Bi2InSbTe6 (Pm), sheet, N = 2 layers; r²SCAN+D4; computed E_gap: 0.25 eV
In2GaAl3P6 (P31m); GGA-PBE (remark: doubtful); conduction-band effective mass: 0.35 m₀
Pt3NiSi4 (P21/m); GGA-PBEsol; mean density of states in a window of roughly ±0.4 eV centred on EF: 0.264 states/eV per atom
InP(110) surface, 6.3 Å slab; revPBE (remark: doubtful: it includes the strain energy of another functional's geometry); γ_surf: 0.54 J/m2; vs expt.: surface energy = 0.86 J/m² (single crystal, (110) face, indentation bend fracture)
vacancy-ordered double perovskite Rb2WCl6 (Fm-3m); r²SCAN+SOC (remark: doubtful: the average over energy may be far from the value at the Fermi level itself, and can even change the other way); mean density of states in a window of roughly ±0.4 eV centred on EF: 0.663 states/eV per atom
ZrTiO4 (P2/c), (001) surface, 7.7 Å film; GGA-PBE; mean NN distance: 1.929 Å; extent of the slab's atomic coordinates along the surface normal: 6.192 Å; min. internuclear distance: 1.784 Å
LaFeSi (P4/nmm), Cr substituting for Fe, 1 in 8; GGA-PBE; mean density of states in a window of roughly ±0.4 eV centred on EF: 0.867 states/eV per atom; spin polarization around the Fermi energy: -11.33 %; net μ_spin per cell: 3.47 Bohr magnetons; highest spin magnetic moment among all atomic sites: 2.190 Bohr magnetons
TiNbN2 (P-6m2), (11-20) surface, 5.9 Å film; GGA-PBE; vacuum work function: 3.84 eV
PbGe3SSe2Te, sheet; GGA-PBE; formation energy per atom: -0.20 eV atom⁻¹
Hf3Zr2N5 (R-3m); r²SCAN; mean density of states in a window of roughly ±0.4 eV centred on EF: 0.304 states/eV per atom
TiP-type HfP(11-20) surface (P63/mmc), 3.6 Å slab; r²SCAN; computed E_gap: 0.00 eV
HfTiN2 (P4/mmm), (110) surface, 8.7 Å film; r²SCAN; vacuum work function: 2.09 eV
VSSe (P63mc), sheet, N = 2 layers; PBE+D3(BJ); mean NN distance: 2.380 Å; geometric thickness (center to center of the outermost atoms): 9.003 Å; average layer spacing d_avg: 5.939 Å
AuAlTe2(11-20) surface (P3m1), 4.4 Å slab; r²SCAN; ionization potential: 5.72 eV
TaNbN2 (Imm2), neutral Ta vacancy, 32-atom cell, from the pure elements; GGA-PBE; defect formation enthalpy ΔHf: 3.38 eV
CdHgSeTe (R3m); PET-OMat-S (machine-learned potential); volume per atom: 33.5 Å³ per atom
AgPS3(110) surface (C2/m), 5.7 Å slab; GGA-PBE; γ_surf: 0.04 J/m2
AuInSn2(110) surface (P4/mmm), 4.8 Å slab; GGA-PBE (remark: doubtful); mean density of states in a window of roughly ±0.2 eV centred on EF: 0.499 states/eV per atom
BeZnSTe(010) surface (Cm), 5.8 Å slab; PET-OMat-S (machine-learned potential); γ_surf: 0.27 J/m2
Hg4S2TeSe (Pm); MACE-MPA-0 (machine-learned potential); volume per atom: 30.5 Å³ per atom
In4P2AsSb (Pm), neutral Sb antisite on the As site (SbAs), 32-atom supercell, referenced to the pure elements; PET-OMat-S (machine-learned potential); defect formation enthalpy ΔHf: 0.39 eV
SrRuO3 (Pnma); GGA-PBE; volume per atom: 12.4 Å³ per atom; vs expt.: volume = 12.08 Å³/atom (diffraction)
cubic CdSe(110) surface (F-43m), 6.5 Å slab; HSE06@PBE; EA: 3.89 eV; vs expt.: CdSe (hexagonal, P63mc): electron affinity = 4.95 eV
CdZnSnO4 (Pmma), Ga substituting for Sn, 1 in 4; GGA-PBE; lattice constant a: 6.207 Å; length of lattice vector b: 3.279 Å; c: 9.058 Å; avg. dopant–NN distance (6 neighbors): 2.082 Å; relative variation of the volume per atom: -1.945 %